crystal  space group  case  experiment  method  remark  result
Se<sub>4</sub>TaTi  P-6m2  -  -  r2SCAN+D3(BJ)  -  volume 21.8 Å³/atom
BaSrHf2O6  P4/mmm  -  -  HSE06@PBE  -  calculated band gap 5.44 eV
O<sub>4</sub>SiTi  C2  +1% biaxial strain parallel to (001)  -  CHGNet 0.3.0 (machine-learned potential)  -  energy relative to the unstrained cell 1.520 meV/atom; mean in-plane stress, positive in tension 1.172 GPa
AlGaO<sub>6</sub>Zn<sub>3</sub>  R3m  -3% [0001] uniaxial strain  -  SevenNet-0 (machine-learned potential)  -  energy relative to the unstrained cell 6.880 meV/atom; uniaxial stress, positive in tension -6.414 GPa
CoHS<sub>2</sub>  Cmcm  -  -  PET-OMat-S (machine-learned potential)  -  volume 14.0 Å³/atom
SiGe  Pmma  -  Si0.5Ge0.5 (diamond-type random alloy, Fd-3m): highest zone-centre phonon = 490 cm⁻¹ (film, 300 K, Raman scattering)  BLYP  without LO-TO splitting  highest zone-center phonon frequency 438 cm-1
face-centered cubic Cu  -  -  volume = 11.58 Å³/atom (diffraction)  EAM (force field)  -  volume 11.8 Å³/atom
CaLiN  Pnma  +2% biaxial strain parallel to (001)  -  DFT (PBEsol)  -  calculated smallest direct gap 1.447 eV